r2SCAN+rVV10 predicts that C16Co2F24Se8 (space group P-1, No. 2) has a volume of 14.6 Å³/atom.
CHGNet 0.3.0+D3(BJ) (machine-learned potential) predicts that C4H12F4O2S2Sn2 (space group P-1) (remark: without LO-TO splitting) has a highest zone-center phonon frequency of 2936 cm-1.
EAM (force field) gives TaTi5Pt2 (space group P-4m2) (on the lattice of TaTi5Fe2) a shear modulus (Hill average) of 39.00 GPa, a Young's modulus (Hill average) of 109.2 GPa, an elastic constant C11 of 320.8 GPa, an elastic constant C12 of 112.7 GPa, an elastic constant C13 of 110.0 GPa and an elastic constant C33 of 324.4 GPa.
rev-vdW-DF2 gives TiPt2S3Se3 (space group P3m1) (+0.8% biaxial strain in the (0001) plane) a volume of 20.4 Å³/atom.
GGA-PBEsol predicts that LaMoN3 (space group P21/m, No. 11) ((001) plane strained biaxially by +2%) (remark: doubtful) has a hole mass (harmonic mean over directions) of 1.046 m_e.
HSE12s gives VRuFeIn (space group F-43m, No. 216) (remark: without LO-TO splitting) a highest zone-center phonon frequency of 264 cm-1.
HSE gives AgCuAl2Se4 (space group Amm2) a volume of 23.3 Å³/atom.
MACE-MPA-0 (machine-learned potential) predicts that Co2In (space group C2/m, No. 12) has a volume of 14.2 Å³/atom.
PBEsol+DMFT predicts that Ru2CuAl6 (space group C2/m, No. 12) (Immm-type ordering) has a largest lasting moment of a d shell in the paramagnet of 0.075 μB, a largest instantaneous moment of a d shell of 1.349 μB and a mass enhancement of the quasiparticles of 1.069.
GGA-PBEsol gives Al (space group R-3m) a volume of 23.3 Å³/atom. Measurements on Al (Fm-3m) find a volume of 16.60 Å³/atom (diffraction).
HSE gives SrCaW2O8 (space group I-4, No. 82) a density of 6.130 g/cm³, a mean distance to the nearest neighbour of 1.910 Å, a lattice constant a of 5.370 Å, a lattice constant c of 11.71 Å and a mean distance from the Ca site to its 8 nearest neighbours of 2.519 Å.
SevenNet-l3i5 (machine-learned potential) predicts that Co4Pd3Ni3 (space group P3m1, No. 156) has a volume of 12.5 Å³/atom.
HSE gives MoZrSeTe3 (space group P3m1, No. 156) (+0.75% shear, axes [11-20] and [0001]) a calculated band gap of 0.00 eV.
LDA gives V2PdAuS4 (space group P312, No. 149) (uniaxially strained by +1% along [0001]) a calculated band gap of 0.00 eV.
HSE gives Be2Pb2SSe3 (space group P3m1, No. 156) a calculated band gap of 0.65 eV.
r²SCAN predicts that ZrTiPd2Si2 (space group R3m, No. 160) has a hole mass (harmonic mean over directions) of 0.694 m_e, a shear modulus (Hill average) of 62.01 GPa, a Young's modulus (Hill average) of 163.9 GPa, an elastic constant C11 of 249.7 GPa and an elastic constant C12 of 109.5 GPa.
r2SCAN+rVV10 gives C10H8N2 (space group P21/c, No. 14) (under 1.5 GPa) a volume of 9.1 Å³/atom. Experiment gives C10H8N2 (P21/c) at ambient pressure a volume of 10.67 Å³/atom (100 K, diffraction).
PET-MAD-S 1.6 (machine-learned potential) predicts that Ta4N3 (space group I4/mmm, No. 139) has a volume of 11.8 Å³/atom.
GGA-PBEsol gives YNi2Ge2 (space group I4/mmm, No. 139) a density of states within about 0.2 eV of the Fermi level of 0.667 states/eV per atom.
GGA-PBEsol predicts that PtCu6 (space group Fmmm, No. 69) has a volume of 12.2 Å³/atom.
r2SCAN+rVV10 gives mercury(II) cyanamide (space group P21/c, No. 14) a mean electron effective mass of 1.42 m_e.
GGA-PBEsol gives ordered Hf2.5Zr0.5Se4 (space group P1, No. 1) (uniaxially strained by +0.5% along [001]) a volume of 21.3 Å³/atom.
HSE gives titanium (space group Im-3m, No. 229) a volume of 17.2 Å³/atom. When it is measured, the volume is 17.68 Å³/atom (298 K, diffraction).
HSE predicts that Mg2Cd3Se3Te2 (space group R3m, No. 160) ((10-10) plane strained biaxially by -1.5%) has a calculated band gap of 1.21 eV.
optPBE-vdW gives Mo2NbW8 (space group C2/m) (at 6 GPa) a density of states within about 0.4 eV of the Fermi level of 0.479 states/eV per atom.
GGA-PBEsol gives Ge2TiSiO8 (space group Pmmm, No. 47) a formation energy of -2.30 eV/atom.
PET-OMat-S (machine-learned potential) gives HfTiRuFe (space group P4mm) a formation energy of -0.53 eV/atom.
LDA gives Sc4MgZnGa2 (space group P4/mmm, No. 123) (remark: doubtful: it includes the strain energy of another functional's geometry) a formation energy of -0.46 eV/atom.
r²SCAN predicts that ordered ScTe0.5S0.5 (space group P4/mmm, No. 123) has an elastic constant C13 of 23.04 GPa, an elastic constant C33 of 197.5 GPa, an elastic constant C44 of 20.73 GPa, a Poisson's ratio (Hill average) of 0.290, a longitudinal speed of sound in a polycrystal of 5.295 km/s and a transverse speed of sound in a polycrystal of 2.882 km/s.
rev-vdW-DF2 predicts that germanium tetrahydride (space group C2/c, No. 15) has an onset of strong absorption (10 per μm) of 3.262 eV, a reflectance at 589 nm of 16.40 %, a refractive index at 589 nm of 2.359, an extinction coefficient at 589 nm of 0.058, a refractive index at 193 nm of 1.531 and an extinction coefficient at 193 nm of 1.031.
rev-vdW-DF2 predicts that InGaAlSe3 (space group Cm) has a volume of 26.5 Å³/atom.
HSE gives Sc2S3 (space group Fddd) (+2.4% biaxial strain in the (001) plane) a lattice constant a of 7.595 Å, a lattice constant b of 10.66 Å, a lattice constant c of 21.84 Å, a density of 2.795 g/cm³, a mean distance to the nearest neighbour of 2.561 Å and a shortest distance from Sc to its first shell of neighbours of 2.555 Å. When unstrained Sc2S3 (Fddd) is measured, the density is 2.91 g/cm³.